DFT results

Ti$_2$TaMoGeSi (No. 6) (sheared by +3.6% between the [001] and [010] axes) was studied in r²SCAN, where its mean nearest-neighbour distance equals 2.538 angstrom, its smallest first-neighbour distance of tantalum equals 2.608 angstrom and its longest Ta bond length in the first coordination shell equals 2.743 angstrom.

Within GGA-PBEsol, Sc$_6$C$_2$N (No. 12) is found to have a mean atomic volume of 17 Å3/atom.

Within GGA-PBEsol, HfZr7Si8 (Cm) is found to have a DOS within ~0.4 eV of E$_F$ of 0.298 states/eV per atom.

Ni$_5$Li$_2$Sn (No. 139) was studied in vdW-DF-cx (remark: doubtful: it includes the strain energy of another functional's geometry), where its formation enthalpy equals 0.1 eV atom⁻¹.

C$_{28}$H$_{22}$O$_2$S$_4$ (No. 14) (P = 1.5 GPa) was studied in HSE06+D3(BJ) (remark: doubtful: the cell isn't fully relaxed), where its calculated band gap E$_g$ equals 1.7 eV.

Within GGA-PBEsol, Ba$_2$ZrPdO$_6$ (No. 225) is found to have a double refraction (n$_e$ − n$_o$) of 0.000.

Y$_2$Ru$_6$Al$_3$B (No. 187) was studied in HSE06 (remark: doubtful: it relaxed to a cell whose proportions differ from the given one's by over 8%), where its formation enthalpy equals -0.4 eV atom⁻¹.

Cu$_4$AgAl$_5$ (No. 123) (+2.4% uniaxial deformation along [110]) was studied in r²SCAN, where its ρ$_{calc}$ equals 6.028 g/cm³ and its mean nearest-neighbour distance equals 2.592 angstrom.

VFe$_2$Al (No. 123) was studied in GGA-PBEsol, where its wavenumber of the lowest-lying optical phonon at the Brillouin zone centre (negative if imaginary) equals 185.3 cm-1.

HgInSbSe (No. 160) was studied in WC (remark: without LO-TO splitting), where its highest phonon wavenumber at q = 0 (without LO–TO splitting) equals 192 cm-1.

Measurements on Ag3CuS2 (I41/amd) find an optical gap of 1.05 eV (at room temperature, by diffuse reflectance, on a powder). Ag3CuS2 (I41/a) (-0.8% biaxial strain in the (001) plane) was studied in HSE06, where its calculated band gap E$_g$ equals 2.0 eV.

Co$_9$ZnGa$_2$ (No. 123) (-4.5% equibiaxial strain in (001)) was studied in r²SCAN, where its net spin moment equals 1.1 Bohr magnetons per atom.

Na$_2$MnSnO$_4$ (No. 10) (opposite spins on successive (100) layers) was studied in HSE06, where its net spin moment equals 0.0 Bohr magnetons per atom.

yavapaiite-type SrGeP$_2$O$_8$ (No. 12) (-2.4% equibiaxial strain in (001)) was studied in SevenNet-l3i5 (machine-learned potential), where its E$_{strained}$ − E$_{unstrained}$ equals 9.885 meV per atom and its mean in-plane stress σ$_∥$ (positive = tensile) equals -5.334 GPa.

Within LDA, Nb$_3$Al (No. 123) is found to have a DOS within ~0.2 eV of E$_F$ of 0.701 states/eV per atom.

V$_2$NiRh (No. 63) was studied in SCAN+rVV10, where its DOS within ~0.2 eV of E$_F$ equals 0.940 states/eV per atom.

Within HSE06+D3, Hf$_2$Te$_3$SCl$_4$ (No. 8) is found to have a calculated lowest direct bandgap of 1.629 eV.

C2H5N3S3 (Cc) was studied in evGW0@r2SCAN, where its calculated band gap E$_g$ equals 3.8 eV.

CoRu$_2$Sb (No. 225) (biaxially strained by +3% in the (111) plane, cell otherwise fixed) was studied in rVV10, where its μ$_{orb}$ of the most magnetic element equals 0.147 μ_B, its E$_{strained}$ − E$_{unstrained}$ equals 35.08 meV per atom and its mean in-plane stress σ$_∥$ (positive = tensile) equals 11.33 GPa.

Within HISS, Zr$_8$OsRu (No. 2) (-0.8% uniaxial deformation along [001]) is found to have a calculated band gap E$_g$ of 0.0 eV.

Ta2ZnC (R-3m) (on the lattice of Mo2ZnC) was studied in GGA-PBEsol, where its bulk modulus equals 270 GPa.

Nb$_2$Ru (No. 164) was studied in MACE-MPA-0 (machine-learned potential), where its Hill shear modulus equals 73.48 GPa, its Hill-averaged Young's modulus equals 199.2 GPa, its elastic stiffness constant C$_{11}$ equals 329.9 GPa, its elastic stiffness constant C$_{12}$ equals 187.0 GPa, its elastic stiffness constant C$_{13}$ equals 185.7 GPa and its elastic stiffness constant C$_{33}$ equals 296.4 GPa.

Within r²SCAN, PtNi2Cu3 (Amm2) (+2.25% shear strain between [001] and [100]) is found to have a DOS within ~0.2 eV of E$_F$ of 0.655 states/eV per atom, an E$_{strained}$ − E$_{unstrained}$ of 0.739 meV per atom and a shear stress component of 0.872 GPa.

Within PET-OMat-S (machine-learned potential), Mn$_3$CoGa$_4$ (No. 123) (+2% equibiaxial strain in (110)) is found to have an E$_{strained}$ − E$_{unstrained}$ of 5.452 meV per atom and a mean in-plane stress σ$_∥$ (positive = tensile) of 3.255 GPa.